Computed values

With DFT (r2SCAN), we obtain for AsB₁₀N₈P in C222 an atomic volume of 7.1 Å^3/atom. Calculations on NiO₄V in C2/c with DFT (r2SCAN) yield an atomic volume of 11.0 Å^3/atom. Calculations on FeGa₄Mn₄Ni₄Ru₃ in P-43m with DFT-LDA yield an atomic volume of 11.8 Å^3/atom. Calculations on LiNa₂Rh₃S₆ in R-3 with PET-OMat-S (machine-learned potential) yield an atomic volume of 17.6 Å^3/atom. Calculations on Cl₂ILi₂Tl in I-42m with DFT (PBEsol) yield an atomic volume of 25.9 Å^3/atom. With DFT (PBEsol), we obtain for NbO₃Sr in R-3c an atomic volume of 12.9 Å^3/atom. In experiments on NbO3Sr (Pnma), the volume is 13.07 Å³/atom (diffraction). With MACE-MPA-0 (machine-learned potential), we obtain for palladium monoselenide in P4₂/mmc an atomic volume of 22.5 Å^3/atom. In the lab, PdSe (P42/mbc) shows a volume of 19.50 Å³/atom (153 K, diffraction). Calculations on In₂LaS₄ in Cmmm with DFT (PBEsol) yield an atomic volume of 23.7 Å^3/atom. Calculations on NiSn₂ in Pnma with DFT (r2SCAN) yield an atomic volume of 20.1 Å^3/atom. Calculations on Bi₂S₃Sb₂Te₃ in P2/m with PET-MAD-S 1.6+D3(BJ) (machine-learned potential) yield an atomic volume of 29.7 Å^3/atom. With DFT (PBEsol), we obtain for TiNi2Pd in P4/mmm an atomic volume of 12.4 Å^3/atom. Calculations on O₃S₅Sc₄Sr₂ in Amm2 with DFT (r2SCAN) yield an atomic volume of 18.4 Å^3/atom. Calculations on Sc4Pd2Al in R-3m with DFT (PBEsol) yield an atomic volume of 19.5 Å^3/atom. Calculations on AlGa₃Hf₃Tl₅ in F222 with DFT (r2SCAN) yield an atomic volume of 20.7 Å^3/atom. With DFT (r2SCAN), we obtain for AlAs₃Ga₄Sb₂ in R3m an atomic volume of 25.3 Å^3/atom. Calculations on monostrontium ruthenate in R-3m with DFT (r2SCAN) yield an atomic volume of 12.8 Å^3/atom. As measured, SrRuO3 (Pnma) has a volume of 12.08 Å³/atom (diffraction). With PET-OMat-S (machine-learned potential), we obtain for GePt₄Se₄Sn₃ in P1 an atomic volume of 20.9 Å^3/atom. With r²SCAN+rVV10, we obtain for Al₃Co₂Ni in P4/mmm an atomic volume of 11.4 Å^3/atom. With DFT-LDA, we obtain for AuC₂Na in P4/mmm an atomic volume of 16.6 Å^3/atom. With DFT (r2SCAN), we obtain for SrRhF6 in R-3m an atomic volume of 13.1 Å^3/atom. With DFT (PBEsol), we obtain for Hg₂S₂SeTe₇Zn₈ in C2 an atomic volume of 26.7 Å^3/atom. Calculations on KNaPtAs2 in Cmcm with MACE-MPA-0 (machine-learned potential) yield an atomic volume of 25.6 Å^3/atom. Calculations on O₄SnTi in I4₁md with PET-MAD-S 1.6+D3(BJ) (machine-learned potential) yield an atomic volume of 11.2 Å^3/atom. With MEAM (force field), we obtain for Co₅Cu in P-6m2 an atomic volume of 11.2 Å^3/atom. Calculations on BiInMg₂ in Pmmn with SOGGA yield an atomic volume of 24.4 Å^3/atom. Calculations on HfNb₂Sn₂Zr in Fmm2 with r²SCAN+D3(BJ)-ATM yield an atomic volume of 20.9 Å^3/atom. Calculations on Al₅As₄Bi in I-4 with DFT (r2SCAN) yield an atomic volume of 24.4 Å^3/atom. Calculations on BaPd₂SbSn in P4/nmm with PET-MAD-S 1.6 (machine-learned potential) yield an atomic volume of 24.4 Å^3/atom. With MEAM (force field), we obtain for AuCu3-type Pd₃Y an atomic volume of 17.4 Å^3/atom. In the lab, it shows a volume of 16.89 Å³/atom (diffraction). Calculations on ScSe in P-6m2 with r²SCAN+rVV10 yield an atomic volume of 20.4 Å^3/atom. In experiments on ScSe (Fm-3m), the volume is 20.09 Å³/atom (diffraction). With MACE-MPA-0 (machine-learned potential), we obtain for BrTe₂ThTl in P2₁/m an atomic volume of 42.0 Å^3/atom. Calculations on Nb6CoRh in Pm-3 with DFT (r2SCAN) yield an atomic volume of 16.6 Å^3/atom.